Simulation summary

When ZrVO4 in P-3m1 is calculated with PBE+D3(BJ), the magnetic moment per atom is 0.2 μB per atom. When TiWRuCo in P4mm is calculated with DFT-PBE, the magnetic moment per atom is 0.2 μB per atom. We ran DFT-PBEsol on La2TiInO6 in R-3 and found that its magnetic moment per atom is 0.1 μB per atom. When CrTaTe4 in P2/m (antiferromagnetic order between adjacent (100) planes) is calculated with DFT-HSE06, the magnetic moment per atom is 0.0 μB per atom. When MnN in P63mc is calculated with DFT-PBEsol, the magnetic moment per atom is 0.6 μB per atom. We ran DFT-HSE06 on SbFeO3 in R3m (+1.5% uniaxial strain along [0001]) and found that its magnetic moment per atom is 0.0 μB per atom. When Na2CuF4 in P21/c (-0.75% isotropic strain within the (100) plane) is calculated with DFT-PBEsol, the magnetic moment per atom is 0.1 μB per atom. We ran RPBE on rhombohedral lanthanum cobaltite and found that its magnetic moment per atom is 0.3 μB per atom. Experiment gives LaCoO3 (perovskite, pseudocubic) a saturation moment per atom of 0.7 μB (10 K, per Co, at 25 kOe in plane; epitaxial film, tensile-strained on SrTiO3/Si(100), SQUID magnetometry). We ran DFT-r2SCAN on BaCu3V4O12 in R-3 and found that its magnetic moment per atom is 0.1 μB per atom. When CaMn2Zn3 in P6/mmm is calculated with DFT-PBE, the magnetic moment per atom is 0.0 μB per atom. We ran r2SCAN+rVV10 on LuLaFe4 in F-43m and found that its magnetic moment per atom is 1.3 μB per atom. We ran DFT-r2SCAN on FeAg in R-3m (+1.6% isotropic strain within the (10-10) plane) and found that its magnetic moment per atom is 1.5 μB per atom. We ran HSE03 on sodium ferrite in R-3m (+1.6% strain applied along the [0001] axis) (remark: doubtful: the run may have ended in a false, metastable or unconverged electronic or spin state) and found that its magnetic moment per atom is 0.2 μB per atom. When rock-salt CrN in Fm-3m is calculated with r2SCAN+rVV10 (remark: not the ground state), the magnetic moment per atom is 1.5 μB per atom. When Cs3CoBr5 in I4/mcm (+2% biaxial strain parallel to (001), zero out-of-plane strain) is calculated with rSCAN, the magnetic moment per atom is 0.3 μB per atom. We ran DFT-PBE on yttrium orthoferrite in Pm-3m (at the lattice parameters of YAlO3) and found that its magnetic moment per atom is 0.5 μB per atom. When CoCu2Al in P4mm is calculated with DFT-r2SCAN, the magnetic moment per atom is 0.2 μB per atom. We ran DFT-PBEsol on Cr3Hf2ZrN6 in Amm2 ([010], [100] shear strain component = +1.5%) and found that its magnetic moment per atom is 0.6 μB per atom. When NbV2MoS6 in R3 is calculated with optB86b-vdW, the magnetic moment per atom is 0.1 μB per atom. When Mn5B3O9F in Cm is calculated with PBE+U, the magnetic moment per atom is 0.3 μB per atom. We ran DFT-PBE on ordered Hf0.5Ti0.5VS4 in Cmm2 and found that its magnetic moment per atom is 0.2 μB per atom. We ran DFT-r2SCAN on ordered Rb0.5Na3.5CoO3 in C2/m and found that its magnetic moment per atom is 0.0 μB per atom. When NiHI in P63/mmc (at the lattice parameters of VHI) is calculated with DFT (LDA), the magnetic moment per atom is 0.0 μB per atom. When MnPtSb in F-43m is calculated with WC+SOC, the magnetic moment per atom is 1.3 μB per atom. Experimentally, it has a saturation moment per atom of 1.38 μB. We ran DFT-PBEsol on MnP-type iron arsenide (+0.8% isotropic strain within the (001) plane) and found that its magnetic moment per atom is 0.0 μB per atom. We ran PBE+U on Mn2PCl in R-3m (at 6 GPa) and found that its magnetic moment per atom is 0.0 μB per atom. We ran DFT-PBE on CaFeCO2 in P4/mmm and found that its magnetic moment per atom is 0.3 μB per atom. When DyTiSi in P4/nmm is calculated with DFT-r2SCAN, the magnetic moment per atom is 2.0 μB per atom. When hexagonal gadolinium oxide (-1.5% strain applied along the [1-100] axis) is calculated with DFT-r2SCAN, the magnetic moment per atom is 2.8 μB per atom. When K6NaCrAs4 in Pmn21 is calculated with DFT-PBE, the magnetic moment per atom is 0.1 μB per atom. When MnCoNi6 in P4/mmm is calculated with DFT-r2SCAN, the magnetic moment per atom is 1.2 μB per atom. When BaFe2PbO6 in P4/mmm is calculated with AM05, the magnetic moment per atom is 0.7 μB per atom.